optPBE-vdW run on 1T'-WTe2 (space group P21/m), sheet, 4 layers finished: calculated electronic band gap = 0.00 eV; vs experiment: WTe2 (1T' monolayer, Pmn21): band gap = 0.06 eV (monolayer, film, ARPES)
HSE06 run on Co₃Cu₂Al₈ (space group Cmmm) finished: calculated electronic band gap = 0.00 eV
r2SCAN run on CoPdMnNi (space group C2/m) finished: calculated electronic band gap = 0.00 eV
HSE06 run on Ag₃TaSSe₃ (space group R3m) finished: calculated electronic band gap = 2.51 eV
r2SCAN+D3(BJ) run on Al₃In₅O₁₂ (space group Imm2) finished: calculated electronic band gap = 1.78 eV
HSE06 run on In₂BP₃ (space group I4̄m2) finished: calculated electronic band gap = 1.07 eV
r2SCAN run on Pb₂SSe (space group I4₁/amd), (110) face, 6.4 Å slab finished: calculated electronic band gap = 0.00 eV; vs experiment: bulk PbS0.5Se0.5 (alloy, Fm-3m): band gap = 0.33 eV (300 K)
HSE06 run on SiC (space group Amm2), (010) face, 9.4 Å slab finished: calculated electronic band gap = 0.00 eV; vs experiment: bulk SiC (α (hexagonal), P63mc): band gap = 3.0 eV
HSE06 run on SrAg₂GaGe (space group I4mm), (100) face, 9.0 Å slab finished: calculated electronic band gap = 0.00 eV
vdW-DF3-opt2 run on LaRhPdGa₂ (space group P4/nmm), (100) face, 4.3 Å slab finished: calculated electronic band gap = 0.00 eV
r2SCAN run on BaZnGe (space group P63/mmc) finished: calculated electronic band gap = 0.00 eV
TM run on SbP₃S₆ (space group Pmc2₁) finished: calculated electronic band gap = 0.54 eV
HISS run on Ti3W4 (space group Fmm2) finished: calculated electronic band gap = 0.00 eV
HSE03 run on NbRh (space group P2₁/m), (010) face, 11.4 Å slab finished: calculated electronic band gap = 0.00 eV; vs experiment: bulk NbRh (L1_0, P4/mmm): band gap = 0 eV (a metal, no gap)
HSE06 run on GdNbO₄ (space group I4₁/a), (001) face, 5.5 Å slab finished: calculated electronic band gap = 5.74 eV; vs experiment: GdNbO4 (C2/c): optical gap = 4.93 eV (from a fit that allows for excitons, at an unstated temperature, by diffuse reflectance, on a powder)
HSEsol run on BaIrAs₂ (space group Cmcm), (001) face, 4.5 Å slab finished: calculated electronic band gap = 0.00 eV
PBEsol run on W₂SiC (space group Pmm2) finished: calculated electronic band gap = 0.00 eV
SOGGA run on UFeSi (space group Pnma), (010) face, 5.8 Å slab finished: calculated electronic band gap = 0.00 eV
ωB97X run on CuAgZnSnS₄ (space group I4̄) finished: calculated electronic band gap = 5.87 eV; vs experiment: CuAgZnSnS4 (I-4): band gap = 1.57 eV (film, reflectance)
LDA run on Ba₄GaO (space group Pmn2₁), (110) face, 12.4 Å slab finished: calculated electronic band gap = 0.00 eV
HSEsol run on TaFe₂Pt (space group I4̄m2), (100) face, 7.4 Å slab finished: calculated electronic band gap = 0.00 eV
r2SCAN run on ScSe₂ (space group C2/m) finished: calculated electronic band gap = 0.41 eV
HISS run on K2CdSnS4 (space group C2), (100) surface, 17.7 Å film finished: calculated electronic band gap = 3.37 eV; vs experiment: bulk K2CdSnS4 (monoclinic): band gap = 2.2 eV
HSE06 run on RbReO4 (space group I41/a), (001) surface, 9.7 Å film finished: calculated electronic band gap = 6.01 eV
HSE06 run on Hg₃SSe₂ (space group Cc), (010) face, 6.4 Å slab finished: calculated electronic band gap = 1.42 eV
HSE06 run on Sn2PbCdTe4 (space group Cmmm) finished: calculated electronic band gap = 0.00 eV
r2SCAN run on Ba₃SrTa₄Ir₄ (space group I4mm) finished: calculated electronic band gap = 0.00 eV
PBEsol run on NbC₂ (space group P6₃/mmc) finished: calculated electronic band gap = 0.00 eV
HSE12s run on HfPdCuSi₂ (space group I4̄m2), (100) face, 3.8 Å slab finished: calculated electronic band gap = 0.00 eV
HSE06 run on CoSn4 (space group Ccce), (110) surface, 8.2 Å film finished: calculated electronic band gap = 0.00 eV
HISS run on CdZn4S2Se3 (space group R3m) finished: calculated electronic band gap = 2.75 eV
LDA run on W₂Mo (space group Cmcm) finished: calculated electronic band gap = 0.00 eV